Relaxed structures from a DFT study of Cu on B's site in BP (F-43m)

They can include metastable forms, forms that only their symmetry keeps from distorting, and reference structures, such as a clean host or a free molecule. Many lattices were held, and may come from another functional.

A supercell with the defect (31 B, 1 Cu and 32 P atoms, charge -2), relaxed in r2SCAN:
64
Lattice="0 9.0641 0 -9.0641 0 0 0 0 9.0641" pbc="T T T"
B -6.773 2.291 0.022
B -2.291 6.773 0.022
P -3.39 1.13 1.129
P -5.651 3.414 1.123
P -1.13 3.39 1.129
P -7.934 5.674 1.129
P -3.414 5.65 1.123
P -5.674 7.934 1.129
P -7.85 1.214 1.213
P -1.214 7.85 1.213
B -6.773 0.023 2.29
B -9.041 2.291 2.29
B -4.53 2.263 2.262
B -6.802 4.534 2.262
B -2.263 4.53 2.262
B -4.534 6.802 2.262
B -0.023 6.773 2.29
B -2.291 9.041 2.29
P -5.651 1.124 3.413
P -1.13 1.13 3.389
P -7.94 3.414 3.413
P -3.396 3.396 3.394
P -5.669 5.669 3.394
P -1.124 5.65 3.413
P -7.934 7.934 3.389
P -3.414 7.94 3.413
B -4.532 0 4.531
B 0 0 4.531
B -6.802 2.263 4.533
B -2.263 2.263 4.529
B -4.532 4.532 4.531
B 0 4.532 4.531
B -6.802 6.802 4.529
B -2.263 6.802 4.533
P -3.414 1.124 5.649
P -1.124 3.414 5.649
P -7.94 5.65 5.649
P -5.651 7.94 5.649
P -7.934 1.13 5.673
P -5.669 3.396 5.668
P -3.396 5.669 5.668
P -1.13 7.934 5.673
B -2.291 0.023 6.772
B -4.534 2.263 6.801
B -0.023 2.291 6.772
B -6.802 4.53 6.801
B -2.263 4.534 6.801
B -9.041 6.773 6.772
B -4.53 6.802 6.801
B -6.773 9.041 6.772
P -1.214 1.214 7.849
P -7.85 7.85 7.849
P -5.674 1.13 7.933
P -7.934 3.39 7.933
P -3.414 3.414 7.939
P -5.651 5.65 7.939
P -1.13 5.674 7.933
P -3.391 7.934 7.933
B -2.291 2.291 9.04
B -6.773 6.773 9.04
B -4.532 0 9.063
Cu 0 0 9.063
B -4.532 4.532 9.063
B 0 4.532 9.063

A supercell with the defect (107 B, 1 Cu and 108 P atoms, charge -2), relaxed in r2SCAN:
216
Lattice="0 13.5962 0 -13.5962 0 0 0 0 13.5962" pbc="T T T"
B -9.066 0 0
B -4.529 0.001 -0.001
Cu 0 0 0
B -11.301 2.295 0.023
B -6.798 2.266 0
B -9.048 4.548 0.006
B 0 4.53 0
B -11.33 6.798 0
B -6.798 6.798 0.001
B -2.266 6.799 0
B -4.548 9.048 0.005
B 0.001 9.067 -0.001
B -6.798 11.331 0
B -2.295 11.301 0.021
P -7.933 1.133 1.133
P -3.39 1.131 1.13
P -10.176 3.42 1.129
P -5.665 3.401 1.132
P -1.131 3.39 1.131
P -12.464 5.663 1.133
P -7.924 5.672 1.132
P -3.401 5.665 1.132
P -10.196 7.931 1.132
P -5.672 7.924 1.132
P -1.133 7.933 1.133
P -12.466 10.206 1.13
P -7.931 10.195 1.132
P -3.42 10.176 1.128
P -10.207 12.466 1.131
P -5.663 12.463 1.133
P -12.377 1.219 1.221
P -1.219 12.377 1.219
B -11.298 0.023 2.298
B -6.798 0 2.266
B -13.573 2.298 2.297
B -9.06 2.269 2.269
B -4.529 2.262 2.261
B -11.327 4.536 2.269
B -6.797 4.533 2.266
B -2.261 4.53 2.261
B -9.063 6.799 2.266
B -4.532 6.798 2.266
B 0 6.799 2.266
B -11.334 9.067 2.261
B -6.798 9.064 2.266
B -2.268 9.062 2.268
B -9.066 11.335 2.261
B -4.535 11.328 2.268
B -0.021 11.301 2.295
B -2.295 13.575 2.295
P -10.175 1.128 3.422
P -5.665 1.132 3.401
P -1.13 1.131 3.39
P -12.468 3.421 3.422
P -7.929 3.399 3.4
P -3.396 3.396 3.396
P -10.197 5.667 3.4
P -5.664 5.664 3.399
P -1.132 5.665 3.401
P -12.464 7.931 3.401
P -7.932 7.932 3.399
P -3.399 7.93 3.399
P -10.2 10.2 3.396
P -5.666 10.197 3.399
P -1.128 10.176 3.42
P -12.466 12.466 3.39
P -7.931 12.464 3.401
P -3.42 12.469 3.42
B -9.047 0.005 4.549
B 0.001 0.001 4.529
B -11.327 2.27 4.536
B -6.797 2.267 4.533
B -2.261 2.262 4.529
B -13.591 4.55 4.549
B -9.064 4.532 4.532
B -4.53 4.531 4.53
B -11.329 6.8 4.533
B -6.798 6.799 4.531
B -2.266 6.798 4.532
B -0.005 9.048 4.548
B -9.065 9.066 4.53
B -4.531 9.065 4.531
B -11.334 11.335 4.529
B -6.798 11.33 4.532
B -2.268 11.328 4.535
B -4.548 13.591 4.548
P -12.463 1.133 5.664
P -7.924 1.132 5.673
P -3.401 1.132 5.665
P -10.197 3.399 5.668
P -5.664 3.399 5.664
P -1.132 3.401 5.665
P -12.464 5.672 5.673
P -7.931 5.665 5.665
P -3.399 5.664 5.664
P -10.197 7.932 5.664
P -5.665 7.931 5.665
P -1.132 7.924 5.672
P -12.464 10.195 5.665
P -7.932 10.197 5.664
P -3.399 10.197 5.666
P -10.196 12.464 5.665
P -5.672 12.465 5.672
P -1.133 12.463 5.663
B -11.33 0 6.798
B -6.798 -0.001 6.798
B -2.266 0 6.797
B -9.063 2.266 6.8
B -4.533 2.267 6.797
B 0 2.266 6.798
B -11.33 4.533 6.8
B -6.798 4.532 6.798
B -2.266 4.533 6.797
B -9.064 6.798 6.798
B -4.531 6.799 6.798
B -0.001 6.798 6.798
B -11.329 9.063 6.797
B -6.798 9.065 6.798
B -2.266 9.064 6.798
B -9.063 11.33 6.797
B -4.532 11.33 6.798
B 0 11.331 6.797
P -10.196 1.131 7.932
P -5.673 1.132 7.924
P -1.133 1.133 7.933
P -12.465 3.4 7.932
P -7.933 3.398 7.933
P -3.4 3.399 7.929
P -10.198 5.663 7.933
P -5.665 5.665 7.931
P -1.132 5.672 7.924
P -12.464 7.923 7.924
P -7.931 7.931 7.931
P -3.399 7.932 7.932
P -10.197 10.196 7.929
P -5.664 10.197 7.932
P -1.132 10.195 7.931
P -12.464 12.463 7.933
P -7.924 12.464 7.924
P -3.401 12.464 7.931
B -4.549 0.005 9.047
B -0.006 4.548 9.048
B -13.591 9.048 9.047
B -9.048 13.59 9.048
B 0 0 9.066
B -11.336 2.261 9.068
B -6.8 2.266 9.063
B -2.269 2.269 9.06
B -9.066 4.53 9.066
B -4.532 4.532 9.064
B -11.33 6.796 9.063
B -6.798 6.798 9.064
B -2.266 6.799 9.063
B -9.064 9.064 9.064
B -4.53 9.066 9.065
B -11.327 11.327 9.06
B -6.797 11.33 9.063
B -2.261 11.335 9.066
P -12.467 1.129 10.208
P -7.932 1.131 10.196
P -3.422 1.128 10.175
P -10.202 3.394 10.202
P -5.668 3.399 10.197
P -1.129 3.42 10.176
P -12.465 5.664 10.196
P -7.933 5.663 10.198
P -3.4 5.667 10.197
P -10.197 7.928 10.197
P -5.664 7.932 10.197
P -1.132 7.931 10.196
P -12.468 10.174 10.175
P -7.929 10.196 10.197
P -3.396 10.2 10.2
P -10.176 12.467 10.176
P -5.665 12.464 10.196
P -1.131 12.466 10.207
B -6.798 0 11.33
B -2.297 0.023 11.298
B -9.068 2.261 11.336
B -4.536 2.27 11.327
B -0.023 2.295 11.301
B -11.336 4.528 11.336
B -6.8 4.533 11.33
B -2.269 4.536 11.327
B -9.063 6.796 11.33
B -4.533 6.8 11.329
B 0 6.798 11.33
B -11.327 9.06 11.327
B -6.797 9.063 11.329
B -2.261 9.067 11.334
B -13.573 11.299 11.298
B -9.06 11.327 11.327
B -4.529 11.335 11.334
B -11.301 13.573 11.301
P -1.221 1.219 12.377
P -12.377 12.375 12.377
P -10.208 1.129 12.467
P -5.664 1.133 12.463
P -12.467 3.388 12.467
P -7.932 3.4 12.465
P -3.422 3.421 12.468
P -10.196 5.664 12.465
P -5.673 5.672 12.464
P -1.133 5.663 12.464
P -12.463 7.932 12.463
P -7.924 7.923 12.464
P -3.401 7.931 12.464
P -10.175 10.174 12.468
P -5.665 10.195 12.464
P -1.13 10.206 12.466
P -7.933 12.463 12.464
P -3.39 12.466 12.466
B -2.297 2.298 13.573
B -4.549 4.55 13.591
B -9.047 9.048 13.591
B -11.298 11.299 13.573

A supercell with the defect (31 B, 1 Cu and 32 P atoms, charge -2), relaxed in HSE06 with r2SCAN's correction to the forces for the k-mesh:
64
Lattice="0 9.0329 0 -9.0329 0 0 0 0 9.0329" pbc="T T T"
B -6.746 2.287 0.02
B -2.284 6.749 0.02
P -3.38 1.125 1.127
P -5.632 3.401 1.121
P -1.127 3.377 1.127
P -3.404 5.629 1.121
P -7.908 5.653 1.127
P -5.656 7.906 1.127
P -7.818 1.215 1.219
P -1.219 7.814 1.219
B -6.746 0.023 2.284
B -9.01 2.287 2.284
B -4.513 2.256 2.253
B -6.777 4.519 2.253
B -2.253 4.516 2.253
B -0.02 6.749 2.284
B -4.517 6.78 2.253
B -2.284 9.013 2.284
P -5.631 1.119 3.404
P -1.127 1.125 3.38
P -7.914 3.401 3.404
P -3.385 3.382 3.385
P -5.651 5.648 3.385
P -1.121 5.629 3.404
P -7.908 7.906 3.38
P -3.404 7.911 3.404
B -9.032 0.001 4.515
B -4.515 0.002 4.515
B -6.777 2.256 4.517
B -2.253 2.256 4.513
B -9.031 4.518 4.515
B -4.515 4.518 4.515
B -6.777 6.78 4.513
B -2.253 6.779 4.517
P -3.404 1.119 5.631
P -1.121 3.401 5.632
P -7.914 5.629 5.631
P -5.632 7.912 5.632
P -7.908 1.125 5.655
P -5.65 3.383 5.65
P -3.385 5.648 5.651
P -1.127 7.906 5.656
B -2.284 0.023 6.746
B -0.02 2.287 6.746
B -9.01 6.749 6.746
B -6.746 9.013 6.746
B -4.517 2.256 6.777
B -6.777 4.516 6.777
B -2.253 4.519 6.777
B -4.513 6.78 6.777
P -1.219 1.215 7.818
P -7.818 7.814 7.818
P -5.655 1.125 7.908
P -7.908 3.377 7.908
P -3.404 3.401 7.914
P -5.631 5.629 7.914
P -1.127 5.653 7.908
P -3.38 7.906 7.908
Cu -9.031 0.002 9.031
B -4.515 0.001 9.032
B -2.284 2.287 9.01
B -9.032 4.518 9.032
B -4.515 4.518 9.031
B -6.746 6.749 9.01

A supercell with the defect (31 B, 1 Cu and 32 P atoms, charge -2), relaxed in PBEsol with r2SCAN's correction to the forces for the k-mesh:
64
Lattice="0 9.0421 0 -9.0421 0 0 0 0 9.0421" pbc="T T T"
B -6.754 2.288 0.019
B -4.519 4.523 -0.001
B -2.285 6.757 0.019
P -3.383 1.126 1.129
P -5.637 3.405 1.123
P -1.129 3.38 1.129
P -3.407 5.635 1.123
P -7.916 5.659 1.129
P -5.662 7.913 1.129
P -7.828 1.214 1.216
P -1.216 7.826 1.216
B -6.754 0.022 2.285
B -9.02 2.288 2.285
B -4.518 2.258 2.256
B -6.784 4.524 2.256
B -2.256 4.521 2.256
B -4.521 6.787 2.256
B -0.019 6.757 2.285
B -2.285 9.023 2.285
P -5.638 1.119 3.407
P -1.129 1.126 3.383
P -7.923 3.404 3.407
P -3.389 3.386 3.389
P -1.123 5.635 3.407
P -5.656 5.653 3.389
P -7.916 7.913 3.383
P -3.407 7.919 3.407
B -9.041 0.001 4.52
B -4.519 0.001 4.519
B -6.784 2.258 4.521
B -2.256 2.258 4.518
B -4.52 4.522 4.52
B 0.001 4.523 4.519
B -6.784 6.786 4.518
B -2.256 6.787 4.521
P -3.407 1.12 5.638
P -1.123 3.405 5.637
P -7.923 5.635 5.638
P -5.637 7.919 5.637
P -7.916 1.126 5.662
P -5.656 3.386 5.656
P -3.389 5.653 5.656
P -1.129 7.913 5.662
B -2.285 0.022 6.754
B -4.521 2.258 6.784
B -0.019 2.288 6.754
B -6.784 4.521 6.784
B -2.256 4.524 6.784
B -9.02 6.757 6.754
B -4.518 6.786 6.784
B -6.754 9.023 6.754
P -1.216 1.214 7.828
P -7.828 7.826 7.828
P -5.662 1.126 7.916
P -7.916 3.38 7.916
P -3.407 3.404 7.923
P -5.638 5.635 7.923
P -1.129 5.659 7.916
P -3.383 7.913 7.916
Cu -9.041 0.001 9.041
B -4.52 0.001 9.041
B -2.285 2.288 9.02
B -9.041 4.522 9.041
B -6.754 6.757 9.02
